| Crystal | Symmetry | System | Functional | Remark | Result | measured |
|---|---|---|---|---|---|---|
| Co4 Mo1 Ti5 | P4/mmm | - | r2SCAN | - | formation enthalpy -0.24 eV atom⁻¹ | - |
| B1 Lu1 Pt1 Rh2 | P4/mmm | - | rev-vdW-DF2 | - | mean atomic volume 14.6 Å^3/atom | - |
| Te4 Ti1 Zr1 | C2/m | uniaxially strained by +2.4% along [100] | LDA | - | mean atomic volume 27.4 Å^3/atom | - |
| Hg1 Sc2 Se1 Te3 | P1 | in the HgAl2SeTe3 lattice | r2SCAN | - | theoretical electronic band gap 1.21 eV | - |
| Zn3In2O6 | R3m | -1.5% biaxial strain in the (0001) plane | r2SCAN | - | mean atomic volume 12.5 Å^3/atom | - |
| HfTaRh6 | P4/mmm | - | r2SCAN | - | mean atomic volume 14.7 Å^3/atom | - |
| SrO2 | P42/mnm | - | HSE06+BSE | - | EB of the lowest-lying direct exciton 2.878 eV | - |
| barium arsenide | P-3m1 | - | PBEsol | doubtful: the gap is so narrow that the bands may be crossed or inverted | theoretical direct gap Eg,dir 0.300 eV | - |
| arsenic triselenide | P-3m1 | at a pressure of 2 GPa | rev-vdW-DF2 | - | mean atomic volume 22.6 Å^3/atom | As2Se3 (P21/c) at ambient pressure: volume = 25.62 Å³/atom (diffraction) |
| Cd1 Hg1 Se1 Te1 | R3m | (0001) plane strained biaxially by +2% | r2SCAN | - | mean atomic volume 33.0 Å^3/atom | - |
| chalcopyrite magnesium silicon phosphide | - | uniaxially strained by +3% along [100] | WC | - | theoretical electronic band gap 1.09 eV | unstrained MgSiP2 (I-42d): band gap = 2.2 eV |
| Al3 Ir2 Y1 | P6/mmm | - | MACE-MPA-0 (machine-learned potential) | - | mean atomic volume 17.4 Å^3/atom | - |
| Al1 Mg1 Y2 | P4/mmm | in the Y2ZnAl lattice | LDA | - | theoretical electronic band gap 0.00 eV | - |
| Al1 Ca4 In1 La2 O2 | I4/mmm | - | PBEsol | - | electronic density of states near the Fermi level (within about 0.2 eV) 0.263 states/eV per atom | - |
| In5P4Sb | I-4m2 | - | BEEF-vdW | - | mean atomic volume 28.7 Å^3/atom | - |
| wolframite-type nickel molybdate | - | ε_biax = +2% in the (010) plane, all other strains zero | optB88-vdW | not the ground state | magnetic moment 0.33 μ_B/atom | - |